Simulation summary

compound & space group & case & functional & remark & result & lab value \\
\hline
Rh2PdAl3 & P4/mmm & Ni substituting for Pd, 1 in 4 & LAK & doubtful: it includes the strain energy of another functional's geometry & substitution energy 0.45 eV & - \\
KLa$_{2}$TaO$_{6}$ & #12 & neutral K vacancy, 40-atom cell & r2SCAN meta-GGA & - & net spin moment of the cell 1 μB; largest spin moment on one atom 0.128 μB & - \\
HfZr2MoC4 & R3m & neutral Hf vacancy, 32-atom cell & DFT (PBEsol) & - & density of states within about 0.4 eV of the Fermi level 0.363 states/eV per atom & - \\
Ca$_{2}$TiPt$_{3}$Si$_{4}$ & #21 & substitutional Cu impurity at the Pt site (4-fold site), 1 in 9 & BEEF-vdW & doubtful: it includes the strain energy of another functional's geometry & substitution energy 1.54 eV & - \\
vacancy-ordered double perovskite Cs$_{2}$TeBr$_{6}$ & - & neutral Te vacancy, 36-atom cell & HSE12s & - & theoretical widest gap near the Fermi level 2.082 eV; theoretical gap between filled and empty levels 2.082 eV & undoped Cs2TeBr6 (Fm-3m): optical gap 2.68 eV (powder, UV-visible absorption) \\
AlB2-type MgB$_{2}$ & #191 & substitutional Mo impurity at the Mg site, 1 in 8 & DFT-LDA & - & density of states within about 0.4 eV of the Fermi level 0.312 states/eV per atom & - \\
In$_{2}$GaP$_{2}$Sb & #8 & (0 1 0)-oriented surface, 6.3 Å film & HSE12s & - & electron affinity 4.48 eV & - \\
Sn$_{4}$PtS$_{10}$ & #164 & neutral Sn vacancy (site 1 of 2), 45-atom cell, from the pure elements & r²SCAN+D3(BJ) & - & formation energy 6.20 eV & - \\